First-principles data

We ran LAK on spinel CdCr₂O₄ (Fd3̄m) and found that its calculated energy gap is 2.43 eV.

When Ru₂VGe (Fm3̄m) is calculated with r2SCAN0, the calculated direct gap E_g^dir is 1.58 eV.

When Hg3AsS4Br (P63mc) is calculated with PBE0, the a is 7.490 Å and the cell parameter along the c axis is 10.066 Å. Measurements on Hg3AsS4Br (P63mc) find a = 7.43, c = 9.364 Å (hexagonal).

When Nb2AlC MAX phase (P63/mmc) is calculated with PBE+D3, the a is 3.084 Å and the cell parameter along the c axis is 13.811 Å. Experiment gives it a = 3.107, c = 13.888 Å (X-ray diffraction).

We ran vdW-DF3-opt2 on rhombohedral perovskite CsGeCl₃ and found that its calculated energy gap is 1.54 eV.

When bcc Fe is calculated with rev-vdW-DF2, the single-crystal elastic constant C33 is 301 GPa, the single-crystal elastic constant C44 is 113 GPa and the single-crystal elastic constant C66 is 113 GPa. Experiment gives it a C44 of 116 GPa (α (ferrite), single crystal).

When C16 Zr₂Ni is calculated with vdW-DF3-opt2, the a is 6.454 Å and the cell parameter along the c axis is 5.175 Å. Experiment gives it a = 6.487, c = 5.266 Å (diffraction).

We ran DFT (PBEsol) on YNiAl₂ (Cmcm) and found that its E_form is -0.66 eV per atom.

We ran BLYP on CaTaO₂N (Pmc2₁) and found that its volume is 12.9 Å³/atom.

When rutile FeF₂ (P4₂/mnm) is calculated with PBE+U (remark: in its own antiferromagnetic order), the net magnetization is 0.00 μB/atom. As measured, FeF2 (amorphous) has a saturation moment per atom of 1.3 μB (film, approximate; saturated at high field, below 21 K, magnetization).

When HgCl (I4/mmm) is calculated with DFT (PBE), the volume is 31.5 Å³/atom. Experimentally, it has a volume of 27.35 Å³/atom (diffraction).

We ran RPBE on Ba (Im-3m) and found that its rigidity modulus μ of the isotropic aggregate is 5.13 GPa, its E_iso is 12.7 GPa, its isotropic transverse contraction ratio is 0.233, its single-crystal elastic constant C11 is 10.6 GPa, its single-crystal elastic constant C12 is 6.6 GPa and its single-crystal elastic constant C13 is 6.6 GPa. In the lab, Ba (Im-3m) shows a shear modulus of 4.9 GPa (bcc), a Young's modulus of 12.4 GPa (BCC, 298 K), a Poisson's ratio of 0.28 (bcc, polycrystal, derived from measured elastic moduli), a C11 of 12.6 GPa (single crystal) and a C12 of 8 GPa (single crystal).

When fluorite-type AuGa₂ is calculated with DFT (r2SCAN), the volume is 18.9 Å³/atom. In the lab, it shows a volume of 18.57 Å³/atom (diffraction).

When hexagonal CdS is calculated with BLYP, the calculated energy gap is 0.90 eV. Experiment gives it a band gap of 2.5 eV (298 K).

When PrB₆ (Pm3̄m) is calculated with rev-vdW-DF2, the E_form is -0.49 eV per atom.

When Cs₂CO₃ (P2₁/c) is calculated with hybrid DFT (HSE06), the volume is 21.9 Å³/atom. Experimentally, Cs2CO3 (P21/c) has a volume of 21.21 Å³/atom (diffraction).

We ran B3LYP on BaDy2CuO5 (Pnma) (remark: 4f levels left out) and found that its calculated direct gap E_g^dir is 3.66 eV.

When TmPO₄ (I4₁/amd) is calculated with hybrid DFT (HSE06), the K_0 is 156 GPa. Experiment gives TmPO4 (I41/amd) a bulk modulus of 144 GPa (zircon, 300 K, high-pressure XRD).

When tolbachite (CuCl₂) (C2/m) is calculated with LAK, the μ_spin(Cu) is 0.62 μB. Experimentally, it has an ordered moment of 0.5 μB (for Cu, at 2 K, by neutron diffraction, on a powder).

When ZrSeS (P3m1) is calculated with optB86b-vdW, the a is 3.709 Å and the cell parameter along the c axis is 5.999 Å.

We ran BLYP on BaZnF4 (Cmc21) and found that its calculated energy gap is 4.55 eV.

We ran DFT (r2SCAN) on tetragonal KHF₂ (remark: the highest polar mode's) and found that its ω_TO(Γ) is 1365 cm⁻¹.

We ran DFT (PBEsol) on rocksalt RbI and found that its a is 7.297 Å. As measured, RbI (Fm-3m) has a = 7.33 Å (rock salt, 298 K).

When antigorite m = 17 (Mg₄₈Si₃₄O₈₅(OH)₆₂) is calculated with hybrid DFT (HSE06), the E_form is -2.36 eV per atom. Experimentally, Mg48Si34O85(OH)62 (Pm) has a formation enthalpy of -70905 kJ/mol, or -2.5254 eV/atom (antigorite, 298 K, natural sample B, slight iron content, drop solution calorimetry).